{"compound": "Ag₂Te₃(001) slab", "space_group": "Immm", "system": "14.9 Å thick", "method": "HSE06 hybrid DFT", "remark": "doubtful: it includes the strain energy of another functional's geometry", "γ_surf [J/m^2]": 0.24}
{"compound": "MgHf5N6", "space_group": "C2/m", "system": "(010) surface, 9.5 Å film", "method": "r2SCAN meta-GGA", "workfunction [eV]": 3.35}
{"compound": "MnSi2", "space_group": "I4/mmm", "method": "HSE12s", "magnetization M [μ_B/atom]": 0.62}
{"compound": "NiTeO₄", "space_group": "P2₁/c", "method": "r2SCAN meta-GGA", "lattice constant a [angstrom]": 5.526, "b-axis lattice constant [angstrom]": 4.649, "unit cell dimension c [angstrom]": 5.575, "experiment": "a = 5.547 Å (powder X-ray diffraction, on the paper's own axes)"}
{"compound": "AgSbHF5", "space_group": "I4mm", "method": "DFT (PBEsol)", "mean atomic volume [Å³ per atom]": 17.9}
{"compound": "Cd₃Zn₅Se₈", "space_group": "Pmm2", "system": "neutral Zn vacancy (site 1 of 5), calculated in a cell of 32 atoms", "method": "HSE06 hybrid DFT", "theoretical largest spacing between adjacent energy levels near the Fermi level [eV]": 1.664, "theoretical E_gap (HOMO-LUMO) [eV]": 0.000}
{"compound": "GaAl2N2As", "space_group": "P1", "system": "neutral Al-on-As antisite (site 2 of 2), 24-atom cell, from the pure elements", "method": "HSE06 hybrid DFT", "remark": "doubtful: it includes the strain energy of another functional's geometry", "energy of formation [eV]": 3.16}
{"compound": "NaPd3Ge2", "space_group": "Imma", "system": "Co substituting for Pd (site 2 of 2), 1 in 18", "method": "r2SCAN meta-GGA", "energy of substitution [eV]": 1.40}
{"compound": "Hf₂Ti₃C₄", "space_group": "C2/m", "system": "O at the C position (next to 1 Hf and 5 Ti), on 1 of 12 sublattice sites", "method": "r2SCAN meta-GGA", "lattice constant a [angstrom]": 10.31, "b-axis lattice constant [angstrom]": 3.145, "unit cell dimension c [angstrom]": 7.684, "⟨dNN⟩ (dopant site, 6-fold coordination) [angstrom]": 2.224, "relative change in volume per atom [%]": -0.584}
{"compound": "β-SeO₂", "system": "Sn at the Se position (site 1 of 2), on 1 of 16 sublattice sites", "method": "HSE06+D3(BJ)", "remark": "doubtful: it includes the strain energy of another functional's geometry", "energy of substitution [eV]": -2.10}
{"compound": "Hf₄GeSi", "space_group": "I422", "system": "neutral Hf vacancy, calculated in a cell of 24 atoms", "method": "SCAN+rVV10", "electronic density of states near the Fermi level (within about 0.4 eV) [states/eV per atom]": 0.653}
{"compound": "BaSn₂Ge₂", "space_group": "I4/mmm", "method": "r2SCAN-L", "electronic density of states near the Fermi level (within about 0.4 eV) [states/eV per atom]": 0.381}
{"compound": "VNi₂Ga", "space_group": "P6₃/mmc", "method": "BEEF-vdW", "electronic density of states near the Fermi level (within about 0.4 eV) [states/eV per atom]": 0.819}
{"compound": "Ga₂TeSe", "space_group": "C2/m", "method": "r2SCAN+D3(BJ)", "average interlayer spacing [angstrom]": 8.346}
{"compound": "LiO₂(001) slab", "space_group": "Pbca", "system": "11.0 Å thick", "method": "HSE06 hybrid DFT", "remark": "doubtful: it includes the strain energy of another functional's geometry", "γ_surf [J/m^2]": 0.29}
{"compound": "MgCu₂SiSSe₃(010) slab", "space_group": "Cm", "system": "11.9 Å thick", "method": "HSE06 hybrid DFT", "γ_surf [J/m^2]": 0.51}
{"compound": "BaAgBiS₃(001) slab", "space_group": "P2₁/m", "system": "8.8 Å thick", "method": "r2SCAN meta-GGA", "theoretical band gap Eg [eV]": 2.10}
{"compound": "BaSrPdAl", "space_group": "R3m", "system": "Zn substituting for Al, 1 in 7", "method": "r2SCAN+rVV10", "electronic density of states near the Fermi level (within about 0.4 eV) [states/eV per atom]": 0.841}
{"compound": "Cu₂HgSnSe₂S₂", "space_group": "Fmm2", "method": "DFT (PBEsol)", "formation energy referenced to the I-42m phases of Cu₂HgSnSe₄ and Cu₂HgSnS₄ [meV atom⁻¹]": 5.611}
{"compound": "WNi₂Pt₄Cu₅", "space_group": "Cm", "method": "SevenNet-l3i5 (machine-learned potential)", "remark": "doubtful: it relaxed to a cell whose proportions differ from the given one's by over 8%", "mean atomic volume [Å³ per atom]": 13.3}
{"compound": "TaMoN", "space_group": "P4/nmm", "system": "(110) surface, 10.8 Å film", "method": "DFT-LDA", "remark": "doubtful: it includes the strain energy of another functional's geometry", "γ_surf [J/m^2]": 2.80}
{"compound": "Mg₆RhBi₂(10-10) slab", "space_group": "P-62m", "system": "7.0 Å thick", "method": "HSE03", "theoretical band gap Eg [eV]": 0.00}
{"compound": "ScTl₂BiSe₄", "space_group": "P2/m", "method": "r2SCAN meta-GGA", "lattice constant a [angstrom]": 7.186, "b-axis lattice constant [angstrom]": 4.110, "unit cell dimension c [angstrom]": 8.008}
{"compound": "LuVO₄", "space_group": "C2/c", "system": "Ru at the Lu position, on 1 of 4 sublattice sites", "method": "DSH", "theoretical largest spacing between adjacent energy levels near the Fermi level [eV]": 3.716, "theoretical E_gap (HOMO-LUMO) [eV]": 3.716, "M_tot per cell [μB]": 1, "maximum local spin moment [μB]": 0.726, "experiment": "LuVO4 (I41/amd): optical gap = 3.76 eV (at an unstated temperature, by optical absorption, on a single crystal)"}